- monoclinic HfCoIr₂Si₄ (Pm, monoclinic): GGA-PBE calculated energy band gap 0.00 eV
- rhombohedral AuInSTe (R3m, rhombohedral), using the AuGaSTe cell parameters: GGA-PBE calculated energy band gap 0.00 eV
- monoclinic Ba₂SrSn₃O₉ (Pm, monoclinic), using the Ba₂SrTi₃O₉ cell parameters: GGA-PBE (remark: doubtful) calculated minimum direct energy gap 2.325 eV
- triclinic nickel metavanadate (P1̄, triclinic), -1% [001] uniaxial strain: GGA-PBEsol lattice constant a 4.755 angstrom, length of lattice vector b 7.074 angstrom, unit-cell edge length c 8.600 angstrom, mass density 4.535 g/cm3, average nearest-neighbor distance 1.727 angstrom, distance from vanadium to the closest atom in its first coordination shell 1.627 angstrom; vs experiment: NiV2O6 (P-1): a = 4.789, b = 7.162, c = 8.816 Å (powder, X-ray diffraction, on the paper's own axes)
- trigonal PtNi₃PbSi (P3m1, trigonal): GGA-PBEsol formation enthalpy -0.18 eV atom⁻¹
- tetragonal W₃MoO₁₂ (I4mm, tetragonal), -2.4% uniaxial deformation along [110], cell otherwise fixed: PET-OMAD-S (machine-learned potential) energy difference ΔE with respect to the unstrained lattice 8.038 meV atom⁻¹, uniaxial stress (tension positive) -7.742 GPa
- tetragonal GaAlP₂ (P4̄m2, tetragonal): GFN1-xTB (tight binding) volume per atom 21.9 A^3/atom
- InWO3 (Pm-3m), -1.5% uniaxial strain along [001]: GGA-PBE (remark: doubtful) mean density of states in a window of roughly ±0.2 eV centred on EF 0.241 states/eV per atom
- tetragonal bismuth oxyselenide (I4/mmm, tetragonal), -1.5% [001] uniaxial strain: GGA-PBEsol (remark: without LO-TO splitting) ω_max(Γ) 432 1/cm
- rhombohedral Cu₅NiO₈ (R3̄m, rhombohedral): GGA-PBE volume per atom 10.3 A^3/atom
- tetragonal NaCuBr₂ (P4/mmm, tetragonal): DFT-LDA incompressibility 47 GPa
- rhombohedral Ca₂HgB₂O₆ (R3̄m, rhombohedral): GGA-PBE volume per atom 12.8 A^3/atom